DFT results

ordered CdSe₀.₂S₀.₈ [R3m]
functional: r2SCAN+rVV10
cell volume per atom: 25.7 Å3/atom

MgHf2Ta2C2 [P-3m1]
functional: r²SCAN
cell volume per atom: 16.0 Å3/atom

CoIr [Pnma]
functional: r²SCAN
cell volume per atom: 12.6 Å3/atom

CuGaO(AsO4) [Pnma]
functional: r2SCAN+U
cell volume per atom: 11.5 Å3/atom

calcium nickel nitride [P4₂/mmc]
functional: PBEsol
cell volume per atom: 14.3 Å3/atom
expt.: volume = 14.98 Å³/atom (diffraction)

GdY3RuI5 [Aem2]
functional: r²SCAN
cell volume per atom: 35.1 Å3/atom

PtIrBr7 [Fddd]
functional: r2SCAN+rVV10
cell volume per atom: 27.0 Å3/atom

Li₂V(PO₄)F₂ [Pnma]
functional: HSE06
cell volume per atom: 10.5 Å3/atom

GaAlO₃ [R3̄]
functional: r²SCAN
cell volume per atom: 9.1 Å3/atom

Mg2Hf3Ta2N8H2 [Fmmm]
functional: r²SCAN
cell volume per atom: 10.2 Å3/atom

PdCu₂Sb₂ [P6₃/mmc]
functional: PBEsol
cell volume per atom: 17.9 Å3/atom

In₃₃As₂₈S₇ [R3]
functional: r2SCAN+rVV10
cell volume per atom: 28.1 Å3/atom